[HSE06+D3(BJ)] Zr2SnSe6 (space group P-3m1): theoretical band-gap energy = 0.68 eV
[rev-vdW-DF2] In4B2As3Sb3 (space group P3m1, no. 156): volume per atom = 27.6 Å³ per atom
[r2SCAN] LuTaO4 (space group Cmcm): density = 7.462 g/cc, average nearest-neighbor distance = 1.900 Å, cell parameter a = 6.075 Å, lattice parameter b = 8.916 Å, c-axis length = 6.901 Å, average Ta-site bond length (4 nearest neighbors) = 1.854 Å; vs experiment: LuTaO4 (phase not stated): density = 9.75 g/cm³
[HLE17] Al4NP3 (space group Amm2, no. 38): direction-averaged hole mass m_h (harmonic mean) = 0.407 m₀
[vdW-DF2] Ti3Ir (space group Immm, no. 71): density of states within about 0.2 eV of the Fermi energy = 1.212 states/eV per atom, mean Fermi velocity ⟨v_F⟩ = 2.537 10⁵ m/s
[LDA] Cd6Se3Te2S (space group P31m, no. 157): direction-averaged hole mass m_h (harmonic mean) = 0.150 m₀, Voigt–Reuss–Hill shear modulus = 15.89 GPa, Young's modulus E in the Hill approximation = 43.34 GPa, maximum zone-centre vibrational frequency of the computational cell = 279.0 cm^-1, Poisson's ratio (Voigt–Reuss–Hill average) = 0.364, longitudinal wave speed c_L in a polycrystal = 3.593 km s⁻¹
[RS-DDH+SOC] ordered ZnS0.4Se0.2Te0.4 (space group R3m, no. 160): theoretical smallest direct gap = 1.026 eV
[PET-MAD-S 1.6 (machine-learned potential)] ordered In0.6Al0.4P0.2As0.8 (space group R3m, no. 160): Voigt–Reuss–Hill shear modulus = 31.20 GPa, Young's modulus E in the Hill approximation = 80.30 GPa, elastic stiffness constant C11 = 109.9 GPa, elastic stiffness constant C12 = 42.19 GPa, elastic stiffness constant C13 = 34.48 GPa, elastic stiffness constant C33 = 123.2 GPa
[LDA] germanium selenide (space group R-3m, no. 166) (remark: without LO-TO splitting): highest Γ-point phonon frequency = 251 cm^-1; vs experiment: GeSe (gamma, hexagonal layered, P63mc): highest zone-centre phonon = 269 cm⁻¹ (Raman spectroscopy)
[HSE03] B3Al2As4Sb (space group R3m): volume per atom = 18.1 Å³ per atom
[TM] WTi2SiC4 (space group P3m1, no. 156): formation energy per atom = 0.06 eV per atom
[r2SCAN] MgCd2Be2Te5 (space group I-4m2, no. 119), +3.38% [001]/[110] shear strain: average nearest-neighbor distance = 2.638 Å, shortest bond length from Mg to its first coordination sphere = 2.751 Å, longest Mg bond length in the first coordination shell = 2.769 Å
[HISS] Sn2PtS3Se3 (space group P3m1, no. 156), under uniaxial strain of +2.4% in the [0001] direction, other dimensions fixed: theoretical smallest direct gap = 2.107 eV
[r2SCAN] ordered Na0.5K0.5In0.5Ga0.5F3 (space group F-43m, no. 216): effective mass of electrons = 0.70 m₀
[r2SCANh] Ag4S3O3 (space group P1, no. 1), under biaxial strain of -2% in the (100) plane (remark: doubtful): theoretical smallest direct gap = 0.883 eV
[vdW-DF3-opt1] Ca2Ag3Sn (space group R-3m, no. 166): theoretical band-gap energy = 0.00 eV
[r2SCAN] AuAlSeS (space group P-1, no. 2): density = 6.783 g/cc, average nearest-neighbor distance = 2.395 Å, cell parameter a = 3.681 Å, lattice parameter b = 6.298 Å, c-axis length = 7.541 Å, mean nearest-neighbour (NN) distance of sulfur for a coordination number of 4 = 2.435 Å
[DD-RSH-CAM] titanium orthosilicate (space group Cmmm, no. 65): theoretical band-gap energy = 3.70 eV
[optB88-vdW] LaY3PSbBi2 (space group Pm, no. 6) (remark: doubtful: it includes the strain energy of another functional's geometry): ΔE_mix vs. P2/m La4PSbBi2 and P2/m Y4PSbBi2 = 4.441 meV per atom
[HISS] La2PdCuGe2 (space group P-6m2, no. 187), [1-100] axis strained uniaxially by +0.8%: density of states within about 0.2 eV of the Fermi energy = 0.325 states/eV per atom, strain energy = 0.443 meV per atom, uniaxial stress (+ tensile, − compressive) = 0.866 GPa
[PBEsol] Ge3SeTe2 (space group P3m1, no. 156), under biaxial strain of +2.4% in the (0001) plane: volume per atom = 25.3 Å³ per atom
[r2SCAN] CsO3Cl (space group R3m, no. 160): volume per atom = 19.4 Å³ per atom; vs experiment: volume = 19.67 Å³/atom (298 K, diffraction)
[PBEsol on HSE06 bands + spin-orbit coupling] BaSn2N2 (space group R-3m, no. 166): orientation-averaged electron mobility at room temperature = 136.1 cm2/V·s, electron mobility perpendicular to the c axis at room temperature = 148.4 cm2/V·s, electron mobility along the c axis at room temperature = 111.5 cm2/V·s, directionally averaged hole mobility at room temperature = 206.1 cm2/V·s, in-plane (ab) hole mobility at room temperature = 206.0 cm2/V·s, hole mobility along the c axis at room temperature = 206.3 cm2/V·s
[PBEsol] Lu2BiSbO6 (space group R3), +0.5% biaxial strain in the (0001) plane: cell parameter a = 5.994 Å, c-axis length = 14.92 Å, density = 8.332 g/cc, average nearest-neighbor distance = 2.111 Å, shortest bond length from Sb to its first coordination sphere = 2.057 Å, longest Sb bond length in the first coordination shell = 2.057 Å